Calculated properties

crystal, space group, case, theory, remark, result, experimental value
Ta2Nb3N5, P-6m2, -, SevenNet-l3i5 (machine-learned potential), -, elastic modulus C44 179.7 GPa, -
beta-pyrochlore RbOs2O6, -, (001) plane strained biaxially by +1%, GGA-PBEsol, -, volume per atom 14.6 Å^3/atom, "unstrained RbOs2O6 (Fd-3m): volume 14.37 Å³/atom (300 K, diffraction)"
Cu2GaAlS4, I-4, -, GGA-PBE, -, volume per atom 18.9 Å^3/atom, -
Ti5HfCN5, Cm, -, GGA-PBE, -, formation energy -1.61 eV per atom, -
Ga3AlN4, P-43m, -, GFN1-xTB (tight binding), -, volume per atom 12.8 Å^3/atom, -
ordered Sc0.5In0.5N, Pm, -, GGA-PBE, -, hole effective mass mh* harmonically averaged over directions 0.586 mₑ, -
As4P3Cl3, Pc, (001) plane strained biaxially by +0.75%, HSE06@PBE, -, calculated energy gap 1.24 eV, -
BaSrZrTiO6, Pmm2, (001) plane strained biaxially by +4.5%, GGA-PBEsol, doubtful, hole effective mass mh* harmonically averaged over directions 1.612 mₑ, -
Cd2Sn2C3, R3m, -, r2SCAN+rVV10, -, density of states within about 0.2 eV of the Fermi energy 0.199 states/eV per atom, -
half-Heusler yttrium platinum bismuth, -, "[001] axis strained by +1.6%, remaining dimensions unchanged", PW91, -, strain energy 2.685 meV/atom; uniaxial normal stress (compression negative) 2.131 GPa, -
Sn3GeSi2N8, Pm, "+3% biaxial strain parallel to (001), zero out-of-plane strain", GGA-PBEsol, -, direction-averaged in-plane stress σip (positive for tension) 8.393 GPa, -
stannous oxide (SnO), -, "atomically thin sheet, uniaxial strain εxx = +4%, x ∥ shortest lattice vector", GGA-PBEsol, -, valence band maximum below the vacuum level 5.43 eV, -